Calculated properties

Experiment gives CdTe (F-43m) a volume of 34.01 Å³/atom (diffraction). According to SevenNet-0 (machine-learned potential), zinc-blende CdTe (No. 216) has a volume of 36.4 Å³ per atom. At the PET-MAD-S 1.6+D3(BJ) (machine-learned potential) level, SrPbTi2O6 (No. 123) (ordered, space group P4/mmm, 67% unlike pairs) (remark: doubtful: the cell's symmetry or starting geometry may have kept it from a lower structure) shows a volume of 11.9 Å³ per atom. According to LDA, Sn4S5Se3 (No. 8) (ordered, space group Cm, 46% unlike pairs) has a volume of 22.7 Å³ per atom. As measured, unstrained NaF (Fm-3m) has a volume of 12.44 Å³/atom (303 K, diffraction). According to PET-OMat-S+D3(BJ) (machine-learned potential), rock-salt NaF (Fm-3m) (-2% biaxial strain in the (111) plane) has a volume of 12.0 Å³ per atom. At the PET-OMAD-S (machine-learned potential) level, CdGeAs2 (No. 39) shows a volume of 25.2 Å³ per atom. Measurements on SrTiO3 (Pm-3m) find a volume of 11.91 Å³/atom (diffraction). According to PBE+U, cubic SrTiO3 (No. 221) has a volume of 12.5 Å³ per atom. At the GGA-PBEsol level, RuNiSi2 (P21) (-1% uniaxial strain along [010]) shows a volume of 11.9 Å³ per atom. According to GGA-PBE, Cs2CaSnBr6 (P4/mmm) (at 1 GPa) has a volume of 38.1 Å³ per atom. According to MACE-MPA-0 (machine-learned potential), Pt2In3Ga (P-4m2) (-1% uniaxial strain along [100]) has a volume of 21.6 Å³ per atom. At the GGA-PBEsol level, SnSiO4 (Pc) (-2% biaxial strain in the (001) plane) shows a volume of 14.7 Å³ per atom. When AlSb (F-43m) is measured, the volume is 28.86 Å³/atom (diffraction). At the TPSS level, AlSb (F-43m) shows a volume of 29.9 Å³ per atom. At the LDA level, MnRuPtPd (No. 47) (remark: not the ground state) shows a volume of 13.4 Å³ per atom. According to GGA-PBEsol, ZrCuSiAs (No. 129) has a volume of 15.8 Å³ per atom. According to PET-OMAD-S (machine-learned potential), PdPt3Ge4 (Pm) has a volume of 16.1 Å³ per atom. At the Stillinger-Weber (force field) level, Cd2SSe (No. 115) shows a volume of 26.2 Å³ per atom. At the GGA-PBE level, cubic RbPbI3 shows a volume of 52.1 Å³ per atom. At the LAK level, TiSiC2 (No. 186) shows a volume of 12.0 Å³ per atom. Experiment gives ZnS (P63mc) a volume of 19.81 Å³/atom (4-layer polytype, diffraction). According to GGA-PBE, 4H-ZnS (P63mc) has a volume of 20.2 Å³ per atom. According to Stillinger-Weber (force field), Hg6STe5 (Cm) has a volume of 32.1 Å³ per atom. Measurements on Rb2SnO2 (P212121) find a volume of 24.10 Å³/atom (diffraction). At the GGA-PBE level, Rb2SnO2 (P212121) shows a volume of 25.9 Å³ per atom. According to PET-OMAD-S (machine-learned potential), CsRbCu2Hf2N4 (I-42m) (+1.5% biaxial strain in the (001) plane) has a volume of 18.9 Å³ per atom. When CaMgSi2O6 (C2/c) is measured, the volume is 10.98 Å³/atom (diffraction). At the GGA-PBEsol level, diopside (CaMgSi2O6) (C2/c) shows a volume of 11.0 Å³ per atom. At the LDA level, RbNaH4N2 (No. 6) (at 3 GPa) shows a volume of 10.8 Å³ per atom. At the PBE+D3(BJ) level, AuGaSSe (No. 8) shows a volume of 21.4 Å³ per atom. At the GGA-PBEsol level, MnFeNi2 (No. 47) shows a volume of 10.8 Å³ per atom. In experiments on MoAl3 (Cm), the volume is 15.11 Å³/atom (diffraction). According to r²SCAN, MoAl3 (I4/mmm) has a volume of 14.9 Å³ per atom. According to revPBE, NbWMo3 (No. 42) ((001) in-plane biaxial strain of +1%) has a volume of 16.6 Å³ per atom. According to r²SCAN, WAl2 (Fm-3m) has a volume of 18.7 Å³ per atom. At the PET-MAD-S 1.6 (machine-learned potential) level, TlBiSeTe (No. 160) ((0001) in-plane biaxial strain of -2%) shows a volume of 32.5 Å³ per atom. According to GGA-PBE, AgCuSn (No. 107) has a volume of 18.3 Å³ per atom. In experiments on Al (Fm-3m), the volume is 16.41 Å³/atom (diffraction). According to GGA-PBE, Al (Im-3m) has a volume of 16.9 Å³ per atom. According to GGA-PBE, In2Ga3As5 (Imm2) (-0.8% biaxial strain in the (001) plane) has a volume of 25.8 Å³ per atom.